We ran PBEsol on KNCO (space group No. 160) and found that its calculated band gap is 4.43 eV.
When Zn₂PSe₄ (space group No. 121) is calculated with LDA, the calculated band gap is 0.00 eV.
We ran PBEsol on Mg₂Zn₃S₃Te₂ (space group No. 160) (uniaxial strain ∥ [1-100]: +1%) and found that its calculated band gap is 0.58 eV.
When Cd₅Se₃Te₂ (space group No. 44) is calculated with GW (G₀W₀@r²SCAN), the calculated band gap is 1.29 eV. Experimentally, CdSe0.6Te0.4 (hexagonal, P63mc) has a band gap of 1.55 eV (film, optical absorption).
When TiIrCuAl (space group No. 216) is calculated with MS-B86bl, the calculated band gap is 0.00 eV.
When Ag2ZnAsS4 (space group I-42m) (on the lattice of Cu2ZnAsS4) is calculated with HSE06, the calculated band gap is 0.00 eV.
We ran LDA on V8Rh (space group I4/mmm) and found that its calculated band gap is 0.00 eV.
When Nb₂Ni (space group No. 140) is calculated with HSE06, the calculated band gap is 0.00 eV.
When Na4Au2PBi (space group Amm2) is calculated with evGW0@r²SCAN, the calculated band gap is 0.65 eV.
When GeGa2Te4 (space group R-3m) is calculated with TASK, the calculated band gap is 0.00 eV.
We ran r2SCAN on PbAgO₂ (space group No. 123) and found that its calculated band gap is 0.00 eV.
When SrMgCu₂Zn₂ (space group No. 164) (keeping the SrMgAu₂Zn₂ lattice) is calculated with HISS, the calculated band gap is 0.00 eV.
We ran B1WC on Ga2AlN3 (space group P3m1) (at 10 GPa) and found that its calculated band gap is 3.87 eV. Experiment gives Ga2AlN3 (alloy, P63mc) a band gap of 4.09 eV (film, photoluminescence peak).
We ran HSE06 on tin dioxide (SnO₂) (space group No. 62) (keeping the TiO₂ lattice) and found that its calculated band gap is 4.04 eV. Experimentally, SnO2 (phase not stated) has a band gap of 3.5 eV (approximate value, undoped n-type).
We ran TPSS on M-yttrium niobate and found that its calculated band gap is 3.76 eV. Experimentally, YNbO4 (C2/c) has an optical gap of 4.4 eV (at an unstated temperature, from Tauc plots of transmittance, on a single crystal).
We ran HSE12 on MgScAu₂ (space group No. 225) and found that its calculated band gap is 0.00 eV.